Computed values

We ran HSE06 on ScInZr$_{4}$N$_{6}$ in #12 and found that its V/N is 11.9 A^3/atom. When Zr$_{2}$Se$_{3}$Te in #187 is calculated with r2SCAN+rVV10, the V/N is 26.9 A^3/atom. When Cs$_{2}$AuF in #63 is calculated with PET-MAD-S 1.6 (machine-learned potential), the V/N is 34.2 A^3/atom. When Nd$_{2}$Ru$_{2}$GeSi in #99 (P = 4 GPa) is calculated with CHGNet 0.3.0 (machine-learned potential), the V/N is 20.0 A^3/atom. We ran GGA-PBEsol on CaHfN$_{2}$ in #129 and found that its V/N is 15.5 A^3/atom. When Hg$_{2}$STe in #31 (P = 1.5 GPa) is calculated with B3PW91, the V/N is 29.8 A^3/atom. When Ba$_{2}$MgH$_{6}$ in #164 is calculated with r²SCAN, the V/N is 14.0 A^3/atom. We ran PET-OMat-S (machine-learned potential) on MgCd3ZnTe5 in R3m and found that its V/N is 34.6 A^3/atom. We ran vdW-DF on SrPdO3 in C2/m and found that its V/N is 14.4 A^3/atom. We ran GGA-PBEsol on InSnSb in #216 and found that its V/N is 31.2 A^3/atom. We ran PET-MAD-S 1.6 (machine-learned potential) on SrLa2SnO6 in R3 (at 4 GPa) and found that its V/N is 15.1 A^3/atom. When CdSnS$_{3}$ in #62 is calculated with r²SCAN, the V/N is 21.6 A^3/atom. We ran HSE06 on Sc$_{3}$SiC in #221 and found that its V/N is 17.1 A^3/atom. When Ta$_{2}$NbCN$_{2}$ in #6 is calculated with r²SCAN, the V/N is 11.7 A^3/atom. When Sn$_{13}$C in #119 is calculated with PET-OMat-S (machine-learned potential), the V/N is 33.3 A^3/atom. We ran LDA on hcp Ba in P63/mmc and found that its V/N is 53.1 A^3/atom. Experimentally, Ba (Im-3m) has a volume of 63.44 Å³/atom (300 K, diffraction). When α-PbO (-1.5% uniaxial strain parallel to [001]) is calculated with LDA, the V/N is 18.7 A^3/atom. As measured, unstrained PbO (P4/nmm) has a volume of 19.84 Å³/atom (diffraction). When Sr2CaInC in P4/mmm is calculated with HSE12s, the V/N is 30.9 A^3/atom. We ran GGA-PBEsol on Be$_{4}$CdTe$_{5}$ in #119 (-1.6% uniaxial strain parallel to [001]) and found that its V/N is 24.0 A^3/atom. When La$_{2}$Zr$_{2}$O$_{5}$Te$_{2}$ in #139 (P = 3 GPa) is calculated with GGA-PBEsol, the V/N is 19.2 A^3/atom. When Sc$_{3}$GaN$_{4}$ in #139 (P = 2.5 GPa) is calculated with GGA-PBEsol, the V/N is 10.7 A^3/atom. We ran BEEF-vdW on Sr$_{2}$Sb$_{2}$O$_{2}$S$_{3}$ in #12 ((001) biaxial strain, ε = -1.2%) and found that its V/N is 22.4 A^3/atom. When Sn$_{2}$CGe in #186 ((10-10) biaxial strain, ε = -1.2%) is calculated with r²SCAN, the V/N is 21.7 A^3/atom. When Sr$_{2}$AuO$_{4}$ in #139 is calculated with MS-PBEl, the V/N is 15.2 A^3/atom. We ran HSE06 on Ba2LaBiO6 in Fm-3m and found that its V/N is 17.1 A^3/atom. We ran HSE06 on Ga5N3As2 in R3m (at 2.5 GPa) and found that its V/N is 15.2 A^3/atom. When La$_{3}$YGePTe$_{2}$ in #6 is calculated with GGA-PBEsol, the V/N is 29.2 A^3/atom. We ran GGA-PBEsol on HfZr$_{2}$C$_{2}$ in #166 and found that its V/N is 15.0 A^3/atom. We ran HSEsol on FeRuPt4 in Cmmm (remark: doubtful) and found that its V/N is 14.2 A^3/atom. We ran r²SCAN on AgGeSiAs$_{2}$P in #1 and found that its V/N is 22.0 A^3/atom. When rutile IrO$_{2}$ (-1% uniaxial strain parallel to [110]) is calculated with r²SCAN, the V/N is 10.5 A^3/atom. Experimentally, unstrained IrO2 (P42/mnm) has a volume of 10.68 Å³/atom (diffraction). When CdHgS$_{2}$ in #8 is calculated with MACE-MPA-0 (machine-learned potential), the V/N is 26.7 A^3/atom.